DFT results

GFN1-xTB (tight binding) predicts that TaW3Se8 [Imm2] has a V/N of 19 Å3/atom.
optB88-vdW gives ZrTaGe2Si2 [C2] a V/N of 17 Å3/atom.
GGA-PBEsol gives V2O5 (vanadium(V) oxide) [I4/mmm] a V/N of 15 Å3/atom. In the lab, V2O5 (Pmmn) shows a volume of 12.91 Å³/atom (diffraction).
GGA-PBEsol gives NaSb [F-43m] a V/N of 41 Å3/atom. When NaSb (P21/c) is measured, the volume is 29.80 Å³/atom (diffraction).
SevenNet-l3i5 (machine-learned potential) predicts that ordered Sn0.5Ge0.5O2 [Cmmm] (pressurized to 7.5 GPa) has a V/N of 11 Å3/atom.
GGA-PBE gives Sc2In3GaN6 [Cm] a V/N of 12 Å3/atom.
rSCAN gives ordered Hf0.4Zr0.4Ti0.2N [R-3m] a V/N of 11 Å3/atom.
GGA-PBEsol predicts that C3Si [P3m1] has a V/N of 8 Å3/atom.
GGA-PBEsol gives PbSrZr2O6 [Amm2] a V/N of 14 Å3/atom.
revPBE predicts that TiCoCuAl [Pmmm] has a V/N of 13 Å3/atom.
GGA-PBE predicts that GeSi5C5Sn [P3m1] (biaxial ε∥ = +1%, (0001) plane) has a V/N of 13 Å3/atom.
GGA-PBE predicts that HfO2 (hafnia) [P42/nmc] (-2% strain applied along the [001] axis) has a V/N of 11 Å3/atom. Experimentally, unstrained HfO2 (P21/c) has a volume of 11.53 Å³/atom (diffraction).
r²SCAN predicts that HfMoTi2O8 [Cmmm] has a V/N of 11 Å3/atom.
TPSS gives SbAlPAs [P3m1] a V/N of 28 Å3/atom.
optB88-vdW predicts that TaCu [C2/m] (+1% biaxial strain in the (010) plane) has a V/N of 15 Å3/atom.
PET-MAD-S 1.6 (machine-learned potential) gives ordered Sn0.5Si0.5O2 [P21] a V/N of 15 Å3/atom.
r²SCAN predicts that ZrMoN2 [P-6m2] (-0.5% biaxial strain in the (0001) plane) has a V/N of 13 Å3/atom.
optB88-vdW predicts that ordered PbS0.25Se0.25Te0.5 [P2/m] has a V/N of 33 Å3/atom.
GGA-PBEsol gives Pb2LaNbO6 [Pmm2] a V/N of 17 Å3/atom.
GGA-PBE gives CoFe [Amm2] (-0.5% uniaxial strain along [001]) a V/N of 11 Å3/atom. When unstrained CoFe (Pm-3m) is measured, the volume is 11.66 Å³/atom (diffraction).
GGA-PBEsol gives TiWC [P3m1] (-1% biaxial strain in the (10-10) plane) a V/N of 12 Å3/atom.
GGA-PBEsol predicts that GeSc2Se2Te2 [I-4m2] (+1.6% biaxial strain in the (001) plane) has a V/N of 26 Å3/atom.
MACE-MPA-0 (machine-learned potential) gives Zn3SSe2 [I-4m2] (-1% strain applied along the [001] axis) a V/N of 22 Å3/atom.
GGA-PBE gives HgZnSeTe [R3m] (+1.2% biaxial strain in the (0001) plane) a V/N of 30 Å3/atom.
CHGNet 0.3.0 (machine-learned potential) predicts that Zr2N2O [P1] (-4.5% strain applied along the [001] axis) has a V/N of 13 Å3/atom.
CHGNet 0.3.0 (machine-learned potential) predicts that AgLiTa2O6 [Cmmm] (at 6 GPa) has a V/N of 12 Å3/atom.
rev-vdW-DF2 predicts that PbBrI [P3m1] has a V/N of 39 Å3/atom.
PET-OMat-S+D3(BJ) (machine-learned potential) predicts that HfSnCl8 [P2] has a V/N of 28 Å3/atom.
GGA-PBE predicts that rock-salt silicon carbide [Fm-3m] (+1.2% strain applied along the [111] axis) has a V/N of 8 Å3/atom. Experimentally, unstrained SiC (24-layer polytype, R3m) has a volume of 10.37 Å³/atom (diffraction).
PET-OMat-S+D3(BJ) (machine-learned potential) gives Mg2AsBr [R3m] a V/N of 28 Å3/atom.
DFT-LDA gives Bi2SeTe2 [C2/m] a V/N of 30 Å3/atom.
Stillinger-Weber (force field) predicts that ordered CdS0.25Se0.25Te0.5 [Pm] (pressurized to 1.5 GPa) has a V/N of 29 Å3/atom.